Simulation summary

Crystal  Symmetry  Case  Theory  Result  experimental value
Sn₂SrAs₂  #166  -  rev-vdW-DF2  volumetric mass density 5.62 g/cc; D(EF) 0.03 per eV per atom  -
CuAgI₂  #122  -  r2SCAN+D4  ΔEf -0.22 eV atom⁻¹  -
HgKCs₂H₄F  #140  -  DFT (r2SCAN)  volumetric mass density 4.37 g/cc; energy above the lowest-energy combination of other phases 54 meV atom⁻¹; cohesive energy Ec 2.19 eV atom⁻¹  -
PtPdSr₂P₂  #44  -  DFT (r2SCAN)  volumetric mass density 6.91 g/cc; energy above the lowest-energy combination of other phases 20 meV atom⁻¹; cohesive energy Ec 4.53 eV atom⁻¹; D(EF) 0.41 per eV per atom  -
CsLiHfSe3  Cmcm  -  hybrid DFT (HSE06)  calculated bandgap energy 1.89 eV  -
ZrSiAs  #129  -  DFT (r2SCAN)  cell volume per atom 18.2 Å^3/atom  -
LaIn3O6  R3  -  DFT (r2SCAN)  effective mass of electrons 0.30 m_0  -
Mo₃Rb₂O₁₀  #15  -  hybrid DFT (HSE06)  calculated bandgap energy 4.91 eV  -
Na₃BO₃  #62  -  DFT (r2SCAN)  cell volume per atom 11.8 Å^3/atom  Na3BO3 (P21/c): volume 12.18 Å³/atom (diffraction)
BePO₂N  #9  -  hybrid DFT (HSE06)  calculated bandgap energy 8.03 eV  -
TlI-type AgCl  Cmcm  -  r2SCAN+rVV10  volumetric mass density 6.01 g/cc; energy above the lowest-energy combination of other phases 20 meV atom⁻¹; cohesive energy Ec 2.89 eV atom⁻¹  AgCl (Fm-3m): cohesive energy 127 kcal/mol (six-coordinate structure); AgCl (cerargyrite, Fm-3m): density 5.56 g/cm³ (given as specific gravity)
GaPdY  #62  wavelength: 633, thickness: 10  DFT (PBE)  chroma C* 9; solar absorptance of a flat surface 39 %; visible light transmittance of a film 10 nm thick 38 %; width of the energy window where the principal components of Re ε differ in sign 0.00 eV; 633 nm reflectivity contrast between light polarizations 4 points  -